DFT results

rock-salt BaSe (Fm-3m), +2.4% biaxial strain in the (001) plane
functional: DFT (PBEsol)
V/N: 37.0 A^3/atom
measured: unstrained BaSe (Fm-3m): volume = 35.94 Å³/atom (diffraction)

GeP, sheet
functional: DFT (LDA)
lowest zone-center optical phonon frequency (negative if imaginary): 63.88 cm^-1

Ag$_{6}$SbAsO$_{8}$ (P23)
functional: MACE-MPA-0 (machine-learned potential)
V/N: 15.7 A^3/atom

ReSSe (P6$_{3}$mc), at 3 GPa
functional: rev-vdW-DF2
V/N: 17.6 A^3/atom

GaSc$_{2}$N$_{3}$ (P3m1)
functional: DFT (PBEsol)
lowest zone-center optical phonon frequency (negative if imaginary): 111.7 cm^-1

GeSi$_{3}$ (Pmn2$_{1}$)
functional: DFT (LDA)
remark: doubtful
electron effective mass m*: 0.26 mₑ

HgZnSTe (P3m1)
functional: DFT (PBEsol)
E$_{form}$: -0.26 eV per atom

ZrSSe, 2D sheet, +1% biaxial strain in its plane
functional: DFT (PBEsol)
remark: doubtful
CBM depth below vacuum: 5.14 eV

ScBi$_{2}$FeO$_{6}$ (R3), +1.5% uniaxial strain along [0001]
functional: DFT (PBEsol)
remark: not the ground state
net spin moment: 0.50 μB/atom

CdHg$_{2}$Se$_{3}$ (P3m1)
functional: Stillinger-Weber (force field)
bulk modulus: 52 GPa

TiMoN$_{2}$ (P3m1), -3% biaxial strain in the (0001) plane
functional: DFT (PBE)
a-axis lattice constant: 2.790 Å
c-axis lattice parameter: 11.28 Å
density: 7.503 g/cm^3
average nearest-neighbor distance ⟨d$_{NN}$⟩: 2.120 Å
shortest center-to-vertex distance in the Ti coordination polyhedron: 2.100 Å
longest Ti bond length in the first coordination shell: 2.161 Å

triclinic Ag2H6SeSO10 (P1, no. 1)
functional: PBE0@PBE
computed minimum vertical band gap: 4.446 eV